First-principles data

compound; symmetry; system; theory; remark; highest phonon wavenumber at q = 0 (without LO–TO splitting) [cm^-1]; observed
MgZr3; #187; -; DFT (PBEsol); without LO-TO splitting; 234; -
LaCoAs; #109; -; HSE06 hybrid DFT; without LO-TO splitting; 250; -
HfTi2; #191; cell parameters taken from HfZr2; HSE06 hybrid DFT; without LO-TO splitting; 154; -
ScPdPtZn; #216; -; DFT-LDA; without LO-TO splitting; 259; -
PbWO4; I41/a; on the lattice of CaWO4; DFT (PBEsol); without LO-TO splitting; 919; unstrained PbWO4 (scheelite, I41/a): highest zone-centre phonon 906 cm⁻¹ (300 K, Raman scattering)
ordered Mg0.375Hg0.625S0.625Te0.375; #156; -; r2SCAN meta-GGA; without LO-TO splitting; 359; -
ordered BeS0.2Te0.8; #160; -; DFT (PBEsol); without LO-TO splitting; 592; -
BaCa3Ge8; R32; on the lattice of BaCa3Si8; r2SCAN meta-GGA; without LO-TO splitting; 292; -
ordered Si0.125Ge0.875; #115; -; DFT (PBEsol); without LO-TO splitting; 387; -
CaCo2Si2; #139; -; MACE-MPA-0 (machine-learned potential); without LO-TO splitting; 334; -
Mo2N (dimolybdenum nitride); #194; -; HSE06 hybrid DFT; without LO-TO splitting; 600; -
Al3Ga2As5; R3m; -; DFT (PBEsol); without LO-TO splitting; 378; -
SrCaNBr; #186; -; PET-MAD-S 1.6 (machine-learned potential); without LO-TO splitting; 467; -
ordered Ba1.5Sr0.5HfS4; #5; -; r2SCAN meta-GGA; without LO-TO splitting; 387; -
BaSnTeO6; P-6c2; on the lattice of BaGeTeO6; DFT (PBEsol); without LO-TO splitting; 733; -
TiNbGaAl; #47; (100) in-plane biaxial strain of +2%; PET-OMat-S (machine-learned potential); without LO-TO splitting; 315; -